Simulation summary

| Crystal | Space group | Functional | Mean atomic volume [Å³ per atom] | observed |
|---|---|---|---|---|
| NaB₃O₅ | P2₁/c | SCAN | 10.9 | volume = 11.12 Å³/atom (diffraction) |